{"formula": "hexagonal close-packed Lu", "xc": "r²SCAN0", "lattice constant a [Å]": 3.515, "lattice constant c [Å]": 5.677, "experimental value": "a = 3.505, c = 5.549 Å"}
{"formula": "As2Zn", "sg": "P21/c, no. 14", "xc": "OFR2", "lattice constant a [Å]": 9.193, "lattice constant b [Å]": 7.645, "lattice constant c [Å]": 7.971, "cell angle β [degrees]": 102.51, "experimental value": "a = 9.287, b = 7.691, c = 8.01 Å (X-ray diffraction, on the paper's own axes)"}
{"formula": "rock-salt SnTe", "sg": "Fm-3m", "xc": "rev-vdW-DF2", "isotropic shear modulus [GPa]": 28.6, "isotropic Young's modulus [GPa]": 69.8, "isotropic Poisson's ratio": 0.220, "elastic constant C11 [GPa]": 123, "elastic constant C12 [GPa]": 0.6, "elastic constant C13 [GPa]": 0.6, "experimental value": "shear modulus = 20.8 GPa (isotropic average of measured elastic constants), Young's modulus = 51.2 GPa (ultrasonic pulse echo), Poisson's ratio = 0.3 (ultrasonic pulse echo), C11 = 109.3 GPa (cubic, 293 K), C12 = 7.5 GPa (298 K)"}
{"formula": "hexagonal MnO3Y", "sg": "P63cm, no. 185", "xc": "r2SCAN meta-GGA", "formation energy [eV/atom]": -3.03}
{"formula": "rock salt NTi", "xc": "r²SCAN-L", "remark": "the same as without the splitting, since it is a metal in r²SCAN-L", "highest phonon at Γ with LO-TO splitting [cm⁻¹]": 518}
{"formula": "Al3CeNi2", "sg": "P6/mmm, no. 191", "xc": "PBE+D3", "longitudinal speed of sound [km/s]": 6.16, "transverse speed of sound [km/s]": 3.64, "Debye temperature [K]": 478}
{"formula": "BiSbSe2Te", "sg": "R3m, no. 160", "xc": "BLYP", "remark": "it relaxed far from the starting structure", "lattice constant a [Å]": 4.326, "lattice constant c [Å]": 45.564, "experimental value": "a = 4.16, c = 29.41 Å (powder XRD of crushed crystals)"}
{"formula": "B3Cd4LuO10", "sg": "Cm, no. 8", "xc": "r²SCAN+rVV10", "volume [Å³/atom]": 11.6, "experimental value": "volume = 11.77 Å³/atom (293 K, diffraction)"}